First-principles data

C1b MnNiSb, uniaxial strain ∥ [001]: -1.2% by DFT-PBEsol → volume 16.3 Å^3/atom; vs experiment: unstrained MnNiSb (F-43m): volume 17.23 Å³/atom (diffraction)
AlCo (space group P-6m2) by DFT-PBEsol → volume 11.9 Å^3/atom
trigonal Te (space group P3121) by PBE+D3(BJ) → volume 31.8 Å^3/atom; vs experiment: volume 33.77 Å³/atom (diffraction)
monoclinic Si5Sn7 (space group C2, #5) by PET-MAD-S 1.6 (machine-learned potential) → volume 28.4 Å^3/atom